Simulation summary

Crystal; Space group; System; Theory; Remark; Result; observed
Mn₆AgZnCN; P4/mmm; (2+2) SL; GGA-PBEsol; -; "density 7.952 g/cm³; mean distance to the nearest neighbour 2.049 Å; lattice constant a 3.790 Å; lattice constant c 15.38 Å; mean distance from N to its 6 nearest neighbours 1.904 Å; mean distance from C to its 6 nearest neighbours 1.911 Å"; -
TiVGe₂Si₂; P2; (2+2) SL; GGA-PBE; -; "density 5.750 g/cm³; mean distance to the nearest neighbour 2.545 Å; lattice constant a 4.821 Å; lattice constant b 8.601 Å; lattice constant c 4.822 Å; β of the conventional cell 119.9 °"; -
WMoP₂SbAs; Pm; (2+2) SL; r²SCAN; -; "density 8.723 g/cm³; mean distance to the nearest neighbour 2.422 Å; lattice constant a 5.368 Å; lattice constant b 3.241 Å; lattice constant c 11.78 Å; β of the conventional cell 90.26 °"; -
MnNi3Al2Zn2; P4mm; 2 + 2 superlattice; GGA-PBEsol; -; "density 7.254 g/cm³; mean distance to the nearest neighbour 2.476 Å; lattice constant a 2.795 Å; lattice constant c 12.18 Å; mean distance from Al to its 8 nearest neighbours 2.492 Å; mean distance from Zn to its 8 nearest neighbours 2.499 Å"; -
Ga₄P₂SbAs; Pm; (2+2) SL; GGA-PBEsol; -; "density 4.926 g/cm³; mean distance to the nearest neighbour 2.407 Å; lattice constant a 6.905 Å; lattice constant b 3.991 Å; lattice constant c 13.15 Å; β of the conventional cell 90.25 °"; -
yttrium aluminum germanide (YAlGe); Cmcm; -; GGA-PBE; -; "density 5.091 g/cm³; mean distance to the nearest neighbour 2.804 Å; lattice constant a 4.067 Å; lattice constant b 10.46 Å; lattice constant c 5.781 Å; mean distance from Ge to its 9 nearest neighbours 2.884 Å"; a = 4.05, b = 10.44, c = 5.765 Å (cell quoted from a 1990 structure determination, on the paper's own axes)
VWSi₂C₄; P3m1; (2+2) SL; GGA-PBE; -; "density 6.157 g/cm³; mean distance to the nearest neighbour 1.927 Å; lattice constant a 3.110 Å; lattice constant c 21.83 Å; mean distance from W to its 4 nearest neighbours 2.071 Å; mean distance from V to its 4 nearest neighbours 1.961 Å"; -
Sc₂TaNbRu₂Fe₂; Pma2; (2+2) SL; GGA-PBEsol; -; "density 9.437 g/cm³; mean distance to the nearest neighbour 2.645 Å; lattice constant a 4.371 Å; lattice constant b 8.742 Å; lattice constant c 6.240 Å; mean distance from Ta to its 8 nearest neighbours 2.635 Å"; -
HfSeS; P-3m1; 4 + 4 superlattice; PBE+D3(BJ); -; "density 7.013 g/cm³; mean distance to the nearest neighbour 2.605 Å; lattice constant a 3.661 Å; lattice constant c 23.63 Å; mean distance from Se to its 3 nearest neighbours 2.657 Å; mean distance from S to its 3 nearest neighbours 2.553 Å"; -
SnSi₂GeO₈; P4̄m2; (1+1) SL; GGA-PBEsol; -; "density 2.527 g/cm³; mean distance to the nearest neighbour 1.646 Å; lattice constant a 5.559 Å; lattice constant c 7.985 Å; mean distance from Ge to its 4 nearest neighbours 1.725 Å; mean distance from Sn to its 4 nearest neighbours 1.898 Å"; -
rubidium sodium lithium selenide (RbNaLi₂Se₄); P6̄m2; (1+1) SL; GGA-PBEsol; -; "density 3.633 g/cm³; mean distance to the nearest neighbour 2.775 Å; lattice constant a 4.830 Å; lattice constant c 9.914 Å; mean distance from Na to its 6 nearest neighbours 3.048 Å; mean distance from Rb to its 6 nearest neighbours 3.064 Å"; -
gold copper tin antimonide (Au₃CuSn₂Sb₂); P2/m; (1+1) SL; r²SCAN; -; "density 10.54 g/cm³; mean distance to the nearest neighbour 2.754 Å; lattice constant a 5.468 Å; lattice constant b 4.306 Å; lattice constant c 7.595 Å; β of the conventional cell 90.40 °"; -
Mn₂FeCoPt₂Ni₂; P4mm; (2+2) SL; GGA-PBEsol; -; "density 12.20 g/cm³; mean distance to the nearest neighbour 2.517 Å; lattice constant a 2.666 Å; lattice constant c 28.04 Å; mean distance from Fe to its 12 nearest neighbours 2.596 Å; mean distance from Co to its 12 nearest neighbours 2.576 Å"; -
Co-Cu-Al-In compound Co₂Cu₂AlIn; P3m1; (1+1) SL; GGA-PBE; -; "density 7.630 g/cm³; mean distance to the nearest neighbour 2.554 Å; lattice constant a 2.793 Å; lattice constant c 12.46 Å; mean distance from Al to its 12 nearest neighbours 2.672 Å; mean distance from In to its 12 nearest neighbours 2.796 Å"; -
ZrTi₂VSi₂Ge₂; Pmm2; (1+1) SL; GGA-PBEsol; -; "density 5.978 g/cm³; mean distance to the nearest neighbour 2.561 Å; lattice constant a 3.637 Å; lattice constant b 4.445 Å; lattice constant c 7.548 Å; mean distance from Si to its 12 nearest neighbours 2.771 Å"; -
sodium magnesium antimonide (NaMgSb); P4/nmm; -; GGA-PBEsol; -; "density 3.465 g/cm³; mean distance to the nearest neighbour 2.980 Å; lattice constant a 4.611 Å; lattice constant c 7.623 Å; mean distance from Sb to its 9 nearest neighbours 3.148 Å"; a = 4.653, c = 7.64 Å (diffraction)
Cd₂MgZnAs₂I₂; Pm; (1+1) SL; GGA-PBEsol; -; "density 4.760 g/cm³; mean distance to the nearest neighbour 2.569 Å; lattice constant a 7.719 Å; lattice constant b 4.440 Å; lattice constant c 7.740 Å; β of the conventional cell 109.2 °"; -
Mg4SSe2Te; I-42m; -; GGA-PBE; -; "density 3.128 g/cm³; mean distance to the nearest neighbour 2.551 Å; lattice constant a 6.057 Å; lattice constant c 12.01 Å; mean distance from Mg to its 4 nearest neighbours 2.619 Å"; -
MnFeNi; I4mm; -; GGA-PBEsol; doubtful; "density 9.015 g/cm³; mean distance to the nearest neighbour 2.427 Å; lattice constant a 2.427 Å; lattice constant c 10.60 Å; mean distance from Ni to its 8 nearest neighbours 2.453 Å"; -
N-phase NaNbO₃; -; -; GGA-PBE; -; "density 4.420 g/cm³; mean distance to the nearest neighbour 2.001 Å; lattice constant a 5.540 Å; lattice constant c 13.90 Å; mean distance from Na to its 6 nearest neighbours 2.494 Å"; "a = 5.486, c = 13.73 Å (84 K, diffraction); NaNbO3 (lueshite, Pbcm): density = 4.44 g/cm³"
aluminum gallium antimonide (AlGaSb₂); P3m1; -; GGA-PBEsol; -; "density 4.881 g/cm³; mean distance to the nearest neighbour 2.655 Å; lattice constant a 4.330 Å; lattice constant c 7.129 Å; mean distance from Al to its 4 nearest neighbours 2.663 Å"; -
TaVNb₂As₂P₂; Pmm2; (1+1) SL; GGA-PBEsol; -; "density 8.321 g/cm³; mean distance to the nearest neighbour 2.494 Å; lattice constant a 3.309 Å; lattice constant b 3.366 Å; lattice constant c 11.28 Å; mean distance from Ta to its 6 nearest neighbours 2.551 Å"; -
HfZrSeSTe₂; Pm; (2+2) SL; PBE+D3(BJ); -; "density 6.810 g/cm³; mean distance to the nearest neighbour 2.689 Å; lattice constant a 6.527 Å; lattice constant b 3.771 Å; lattice constant c 25.20 Å; β of the conventional cell 90.03 °"; -
zinc cadmium sulfide (ZnCdS₂); Pmmn; (2+2) SL; r²SCAN; -; "density 5.486 g/cm³; mean distance to the nearest neighbour 2.551 Å; lattice constant a 3.686 Å; lattice constant b 5.316 Å; lattice constant c 7.474 Å; mean distance from Cd to its 6 nearest neighbours 2.703 Å"; -
MnCdSn₂N₂P₂; P3m1; (2+2) SL; GGA-PBEsol; -; "density 5.682 g/cm³; mean distance to the nearest neighbour 2.171 Å; lattice constant a 3.539 Å; lattice constant c 26.66 Å; mean distance from Mn to its nearest neighbour 1.911 Å; mean distance from Cd to its nearest neighbour 2.234 Å"; -
Ca₂TeSe; P4/nmm; (2+2) SL; GGA-PBEsol; -; "density 4.196 g/cm³; mean distance to the nearest neighbour 2.946 Å; lattice constant a 4.321 Å; lattice constant c 12.16 Å; mean distance from Te to its 6 nearest neighbours 3.092 Å; mean distance from Se to its 6 nearest neighbours 3.010 Å"; -
yttrium gallium scandium nitride (YGaSc₄N₆); P2/c; (2+2) SL; GGA-PBE; -; "density 4.939 g/cm³; mean distance to the nearest neighbour 2.219 Å; lattice constant a 7.917 Å; lattice constant b 6.454 Å; lattice constant c 5.561 Å; β of the conventional cell 90.68 °"; -
chalcopyrite AgInTe₂; -; -; r²SCAN; -; "density 5.818 g/cm³; mean distance to the nearest neighbour 2.803 Å; lattice constant a 6.520 Å; lattice constant c 12.84 Å; mean distance from In to its 4 nearest neighbours 2.820 Å"; density = 6.12 g/cm³ (chalcopyrite, X-ray), a = 6.42, c = 12.59 Å (chalcopyrite, 298 K)
MgCdPbZnTe4; Cm; 1 + 1 superlattice; GGA-PBE; -; "density 5.329 g/cm³; mean distance to the nearest neighbour 2.791 Å; lattice constant a 16.04 Å; lattice constant b 4.625 Å; lattice constant c 7.754 Å; β of the conventional cell 94.97 °"; -
NiC; Cmcm; -; GGA-PBEsol; -; "density 7.375 g/cm³; mean distance to the nearest neighbour 1.694 Å; lattice constant a 3.661 Å; lattice constant b 6.918 Å; lattice constant c 2.514 Å; mean distance from C to its 2 nearest neighbours 1.473 Å"; -
La₂Pt₄AlGeSi₂; P2₁/m; (2+2) SL; GGA-PBE; -; "density 10.52 g/cm³; mean distance to the nearest neighbour 2.646 Å; lattice constant a 8.744 Å; lattice constant b 4.364 Å; lattice constant c 10.04 Å; β of the conventional cell 90.08 °"; -
La₄BiSbO₄; P4/nmm; (2+2) SL; r²SCAN; -; "density 6.762 g/cm³; mean distance to the nearest neighbour 2.628 Å; lattice constant a 4.062 Å; lattice constant c 28.29 Å; mean distance from Bi to its 20 nearest neighbours 3.951 Å; mean distance from Sb to its 20 nearest neighbours 3.889 Å"; -